First-principles data

formula  symmetry  case  method  remark  result  experiment
Ti2NbCN2  Imm2  on the lattice of Ti2HfCN2  LDA  -  DOS within ~0.2 eV of E_F 0.386 states/eV per atom  -
Pt2Al3  P-3m1  -  PBE  -  atomic volume 16.3 Å3/atom  -
RbRu2Ge2  Fddd  -  PBE  -  longest Ru bond length in the first coordination shell 2.450 Å  -
gallium phosphide  R-3m  +0.75% biaxial strain in the (0001) plane  GW (G₀W₀@PBE)  -  computed energy gap 1.36 eV  unstrained GaP (phase not stated): band gap = 2.3 eV (rounded value)
silica  P6322  +2.4% biaxial strain in the (0001) plane, other dimensions held  non-SCC DFTB (tight binding)  -  strain energy 3.544 meV per atom; average in-plane stress (tensile positive) 1.571 GPa  -
antiperovskite Mn3GaC  Pm-3m  on the lattice of Mn3GaN  r2SCAN  -  magnetic moment 1.62 μ_B/atom  unstrained Mn3GaC (cubic perovskite, Pm-3m): saturation moment per atom = 0.852 μB (ferromagnetic cubic phase)
ordered Cd0.5Hg0.25Zn0.25Te  P3m1  P3m1 order with 30% unlike pairs  r2SCAN  -  ΔH_f -0.45 eV per atom  -
GeCSi2O8  P3  at 15 GPa  LDA  -  computed energy gap 4.39 eV  -
CsYHgSe3  Cmcm  +2% biaxial strain in the (001) plane, other dimensions held  PET-OMat-S (machine-learned potential)  -  strain energy 3.922 meV per atom; average in-plane stress (tensile positive) 0.918 GPa  -
B19 TiPd  -  +4.5% uniaxial strain along [010], other dimensions held  r2SCAN  -  lowest optical phonon frequency at Γ (imaginary shown as negative) 74.08 cm^-1  -
ordered ScGa0.5Al0.5O3  Cm  at 5 GPa  PBE  -  longest Sc bond length in the first coordination shell 2.319 Å; relative change in volume ΔV/V_0 -3.859 %  -
ordered Ba0.5Sr0.5ZrO3  P4/mmm  -  PBE  doubtful: it includes the strain energy of another functional's geometry  ΔH_f -3.26 eV per atom  -
YAl2Ge2  P-3m1  -  PBE  -  lattice constant a 4.285 Å; cell parameter along the c axis 6.612 Å; density 4.550 g/cc; mean NN distance 2.644 Å  a = 4.205, c = 6.699 Å (diffraction)
Co2Ag3Cu11  P3m1  -  MACE-MPA-0 (machine-learned potential)  -  atomic volume 13.2 Å3/atom  -
Pb2AlNbO6  P4/mmm  -  MACE-MPA-0 (machine-learned potential)  without LO-TO splitting  ω_max(Γ) 655 cm^-1  -
PbSi3CGe3  R3m  at 3 GPa  r2SCAN  -  lattice constant a 7.537 Å; cell parameter along the c axis 9.468 Å; density 5.577 g/cc; mean NN distance 2.176 Å; shortest Si nearest-neighbour distance 1.991 Å; longest Si bond length in the first coordination shell 1.991 Å  -